First-principles data

Ti5V (P-62m) was studied in PBEsol, where its volume equals 16 Å³/atom.
Within PBEsol, MgZr3 (I4/mmm) ((001) plane strained biaxially by -0.75%) is found to have a volume of 21 Å³/atom.
Within PBEsol, HfZrGe2O8 (I-4) is found to have a volume of 10 Å³/atom.
Si3CGe2 (I-4m2) (-3.6% uniaxial strain along [110]) was studied in r2SCAN+rVV10, where its volume equals 17 Å³/atom.
Within PBEsol, Ag2GePbS2Se2 (C2) is found to have a volume of 23 Å³/atom.
O4Sn3 (P2_1/c) (+2% [001] uniaxial strain) was studied in rVV10, where its volume equals 17 Å³/atom.
Within HSE06, BrCdCl2I3IrRb (P1) is found to have a volume of 37 Å³/atom.
CaCu2Se2 (P-3m1) was studied in r2SCAN+SOC, where its volume equals 20 Å³/atom.
Within rev-vdW-DF2, Se3TeZr2 (P3m1) is found to have a volume of 27 Å³/atom.
Bi2O2Te (I4/mmm) (-1.6% biaxial strain in the (001) plane) was studied in PBEsol, where its volume equals 20 Å³/atom.
Na4SSe3 (P3m1) was studied in r2SCAN, where its volume equals 24 Å³/atom.
Within optB86b-vdW, RhW4 (R-3m) is found to have a volume of 16 Å³/atom.
CsYTe2 (R3m) was studied in vdW-DF3-opt1, where its volume equals 38 Å³/atom.
MgO2Zn (P-4m2) was studied in PBEsol, where its volume equals 12 Å³/atom.
Within HISS, In2S4Sc (Imma) is found to have a volume of 23 Å³/atom.
Ir2NiPt (I-4m2) was studied in AM05, where its volume equals 13 Å³/atom.
In the lab, BaSiZn (P63/mmc) shows a volume of 26.90 Å³/atom (diffraction). BaSiZn (P6_3/mmc) was studied in r2SCAN, where its volume equals 27 Å³/atom.
Experimentally, Ba2BrH3 (P-3m1) has a volume of 21.56 Å³/atom (diffraction). Within PBEsol, Ba2BrH3 (P-3m1) is found to have a volume of 21 Å³/atom.
In the lab, LaCo2Si2 (I4/mmm) shows a volume of 16.27 Å³/atom (diffraction). Within WC, ThCr2Si2-type LaCo2Si2 (I4/mmm) is found to have a volume of 16 Å³/atom.
Within r2SCAN, P4Ti (C2/m) is found to have a volume of 17 Å³/atom.
In the lab, NNbO (P21/c) shows a volume of 10.65 Å³/atom (diffraction). baddeleyite-type NNbO was studied in PET-OMat-S+D3(BJ) (machine-learned potential), where its volume equals 11 Å³/atom.
As4BeGe2Mg (I-42m) was studied in PBEsol, where its volume equals 22 Å³/atom.
AsO2Y2 (I4/mmm) was studied in PBEsol, where its volume equals 18 Å³/atom.
Within HSE06, InIr2SiSr2 (P4mm) is found to have a volume of 24 Å³/atom.
Within r2SCAN, Ca4FH7 (P-43m) is found to have a volume of 13 Å³/atom.
In experiments on CdP2 (Pna21), the volume is 23.07 Å³/atom (diffraction). Within PET-OMAD-S (machine-learned potential), CdP2 (Pna21) is found to have a volume of 23 Å³/atom.
Al3NPAs (P3m1) (+1% biaxial strain in the (11-20) plane) was studied in TM, where its volume equals 18 Å³/atom.
Al3As3In3N2Sb (Cm) was studied in r2SCAN, where its volume equals 21 Å³/atom.
Within PBEsol, BiK3O9Ta2 (P-3m1) ((0001) plane strained biaxially by +1.5%) is found to have a volume of 13 Å³/atom.
Within PBEsol, Hf5Cd (P4/mmm) (-1% uniaxial strain along [100]) is found to have a volume of 21 Å³/atom.
La2GaNiB2N2 (P-4m2) was studied in HISS+SOC, where its volume equals 13 Å³/atom.
Within HSE06, MgNi2Al (P4/mmm) is found to have a volume of 13 Å³/atom.